Calculated properties

[r2SCAN] LiNbO3-type ZnSnO₃ (R3c, No. 161): lattice parameter a = 5.270 Å, c-axis lattice parameter = 14.02 Å, ρ_calc = 6.857 g/cm3, ⟨dNN⟩ = 2.002 Å, min. Sn–1NN distance = 2.043 Å, longest Sn bond length in the first coordination shell = 2.100 Å [measured: a = 5.262, c = 14.003 Å (powder)]
[r2SCAN] trigonal GeSi₂ (P3m1, No. 156), [0001] axis strained uniaxially by -1.2%: lattice parameter a = 3.903 Å, c-axis lattice parameter = 9.422 Å, ρ_calc = 3.442 g/cm3, ⟨dNN⟩ = 2.365 Å, min. Si–1NN distance = 2.335 Å, longest Si bond length in the first coordination shell = 2.388 Å
[r2SCAN] orthorhombic LaScO₃, [010] axis strained uniaxially by +1.2%: lattice parameter a = 5.777 Å, unit-cell edge length b = 8.194 Å, c-axis lattice parameter = 5.659 Å, ρ_calc = 5.749 g/cm3, ⟨dNN⟩ = 2.159 Å, min. Sc–1NN distance = 2.093 Å [measured: LaScO3 (Pnma): a = 5.791, b = 8.095, c = 5.68 Å (diffraction, on the paper's own axes); unstrained LaScO3 (perovskite, Pnma): density 5.786 g/cm³ (from unit-cell volume)]
[r2SCAN] orthorhombic Sn₂S₃Se (Ima2, No. 46), -2% (001) biaxial strain: lattice parameter a = 7.381 Å, unit-cell edge length b = 10.34 Å, c-axis lattice parameter = 7.499 Å, ρ_calc = 4.790 g/cm3, ⟨dNN⟩ = 2.581 Å, min. S–1NN distance = 2.562 Å
[r2SCAN] monoclinic Rb₂PbCd₂Se₄ (C2/m, No. 12), [010] axis strained uniaxially by +3%: lattice parameter a = 16.51 Å, unit-cell edge length b = 4.535 Å, c-axis lattice parameter = 8.158 Å, ρ_calc = 5.295 g/cm3, ⟨dNN⟩ = 2.895 Å, min. Cd–1NN distance = 2.584 Å
[r2SCAN] trigonal In₂GaNSb₂ (P3m1, No. 156), -1.5% (112̄0) biaxial strain: lattice parameter a = 4.118 Å, c-axis lattice parameter = 10.31 Å, ρ_calc = 6.023 g/cm3, ⟨dNN⟩ = 2.398 Å, min. Sb–1NN distance = 2.568 Å, longest Sb bond length in the first coordination shell = 2.838 Å
[r2SCAN] tetragonal MgNi (P4/mmm, No. 123): lattice parameter a = 2.932 Å, c-axis lattice parameter = 3.182 Å, ρ_calc = 5.040 g/cm3, ⟨dNN⟩ = 2.613 Å [measured: a = 2.997, c = 3.166 Å]
[r2SCAN] Ti2SiGe (Amm2): lattice parameter a = 3.630 Å, unit-cell edge length b = 3.567 Å, c-axis lattice parameter = 9.471 Å, ρ_calc = 5.320 g/cm3, ⟨dNN⟩ = 2.506 Å
[r2SCAN] orthorhombic CsH₂I (Pmmn, No. 59), +2.4% (001) biaxial strain: lattice parameter a = 5.632 Å, unit-cell edge length b = 5.829 Å, c-axis lattice parameter = 7.956 Å, ρ_calc = 3.329 g/cm3, ⟨dNN⟩ = 1.980 Å, min. Cs–1NN distance = 3.305 Å
[r2SCAN] orthorhombic In₂Ga₂N₃As (Pmm2, No. 25), +2.4% (010) biaxial strain: lattice parameter a = 3.563 Å, unit-cell edge length b = 3.551 Å, c-axis lattice parameter = 10.36 Å, ρ_calc = 6.159 g/cm3, ⟨dNN⟩ = 2.125 Å, min. N–1NN distance = 2.033 Å
[PBEsol] hexagonal VFeSb (P6₃/mmc, No. 194): lattice parameter a = 4.337 Å, c-axis lattice parameter = 5.197 Å, ρ_calc = 8.965 g/cm3, ⟨dNN⟩ = 2.536 Å, min. Sb–1NN distance = 2.504 Å, longest Sb bond length in the first coordination shell = 2.821 Å
[r2SCAN] trigonal AgSnGaF₆ (P312, No. 149), 15 GPa: lattice parameter a = 5.682 Å, c-axis lattice parameter = 4.007 Å, ρ_calc = 6.081 g/cm3, ⟨dNN⟩ = 1.964 Å, min. Sn–1NN distance = 2.293 Å, longest Sn bond length in the first coordination shell = 2.293 Å
[r2SCAN] orthorhombic Pb₄SnS₃TeSe (Imm2, No. 44): lattice parameter a = 4.300 Å, unit-cell edge length b = 6.134 Å
[r2SCAN] L12 ZrPt₃: lattice parameter a = 4.024 Å, ρ_calc = 17.24 g/cm3, ⟨dNN⟩ = 2.846 Å, mean bond length at the Zr site for 12-fold coordination = 2.846 Å [measured: a = 3.99 Å]
[r²SCAN+D3(BJ)] rhombohedral WSSe (R3m, No. 160), 4 GPa: lattice parameter a = 3.204 Å, c-axis lattice parameter = 18.16 Å, ρ_calc = 9.102 g/cm3, ⟨dNN⟩ = 2.436 Å, min. Se–1NN distance = 2.514 Å, longest Se bond length in the first coordination shell = 2.514 Å
[r2SCAN] Cs2KRbAu4Se4 (Imm2), -1% uniaxial strain along [100]: lattice parameter a = 6.924 Å, unit-cell edge length b = 13.75 Å, c-axis lattice parameter = 8.623 Å, ρ_calc = 6.044 g/cm3, ⟨dNN⟩ = 2.790 Å, min. Se–1NN distance = 2.433 Å